Calculated properties

r²SCAN run on Ti6Fe7Al17 (space group Fm-3m) finished: mean atomic volume = 14.1 Å³ per atom
r²SCAN run on 2H-CuAlO2 (space group P63/mmc) finished: mean atomic volume = 9.9 Å³ per atom; vs experimental value: volume 9.99 Å³/atom (diffraction)
r2SCAN+rVV10 run on Bi2SeS2 (space group Pnma) finished: mean atomic volume = 26.1 Å³ per atom
HSE06 run on SrGa2Te2Se2 (space group Cccm) finished: mean atomic volume = 30.8 Å³ per atom
r²SCAN run on Sr2FeAlO6 (space group P4/mmm) finished: mean atomic volume = 10.9 Å³ per atom
r2SCAN+rVV10 run on stannite Cu2CdSiTe4 (space group I-42m) finished: mean atomic volume = 27.6 Å³ per atom
r²SCAN run on Ti4FeZn (space group P4/mmm) finished: mean atomic volume = 15.1 Å³ per atom
r2SCAN+rVV10 run on Ca4Bi2O9 (space group P-3c1) finished: mean atomic volume = 14.3 Å³ per atom
r²SCAN run on Ba2La2Se5 (space group Cmcm) finished: mean atomic volume = 34.1 Å³ per atom
HSE06 run on Zn2GeTe4 (space group I-4) finished: mean atomic volume = 30.4 Å³ per atom
HSE06 run on BaNd2NiO5 (space group Immm) finished: mean atomic volume = 14.8 Å³ per atom; vs experimental value: volume 14.70 Å³/atom (diffraction)
r²SCAN run on BeZnSi2P4 (space group C2) finished: mean atomic volume = 17.8 Å³ per atom
r²SCAN run on 12R-Ba4ZrRu3O12 finished: mean atomic volume = 14.1 Å³ per atom
r²SCAN run on K2W2O7 (space group P21/c) finished: mean atomic volume = 14.6 Å³ per atom; vs experimental value: volume 14.36 Å³/atom (diffraction)
r²SCAN run on Ti6TaRe2 (space group C2/m) finished: mean atomic volume = 16.4 Å³ per atom
r²SCAN run on Ba3SiO5 (space group I4/mcm) finished: mean atomic volume = 16.7 Å³ per atom; vs experimental value: volume 16.62 Å³/atom (diffraction)
r2SCAN+rVV10 run on Ag2HgSiTeSe3 (space group Cm) finished: mean atomic volume = 26.4 Å³ per atom
r²SCAN run on Y15NiSe16S16 (space group P1) finished: mean atomic volume = 24.5 Å³ per atom
r2SCAN+U run on Li2NiO2 (space group Immm) finished: mean atomic volume = 9.2 Å³ per atom; vs experimental value: volume 9.39 Å³/atom (diffraction)
r²SCAN run on α-Dy2S3 finished: mean atomic volume = 21.4 Å³ per atom; vs experimental value: volume 21.38 Å³/atom (diffraction)
r²SCAN run on Tm5ZrIr6 (space group Cmmm) finished: mean atomic volume = 18.7 Å³ per atom
r2SCANh run on Ba3In4Bi4 (space group Immm) finished: mean atomic volume = 35.8 Å³ per atom
HSE06 run on SrLa2Sc2O7 (space group I4/mmm) finished: mean atomic volume = 14.1 Å³ per atom
r²SCAN run on LaGaTeO6 (space group P312) finished: mean atomic volume = 13.4 Å³ per atom
r²SCAN run on In17Al6O33(BO3) (space group P1) finished: mean atomic volume = 11.7 Å³ per atom
r²SCAN run on ZrNiP2 (space group P4/nmm) finished: mean atomic volume = 14.5 Å³ per atom
r2SCAN+U run on Ca2AgMn2V3O12 (space group I41/acd) finished: mean atomic volume = 12.4 Å³ per atom
r²SCAN run on Mn13Si3 (space group P4mm) finished: mean atomic volume = 12.5 Å³ per atom
r2SCANh run on Sc18Mo2O30(SO6) (space group P-3) finished: mean atomic volume = 11.0 Å³ per atom
r²SCAN run on MgCuSn3 (space group Cmmm) finished: mean atomic volume = 24.2 Å³ per atom
r²SCAN run on SrPdCu (space group Imma) finished: mean atomic volume = 19.4 Å³ per atom
r²SCAN run on ZrNbTc2 (space group Fm-3m) finished: mean atomic volume = 16.7 Å³ per atom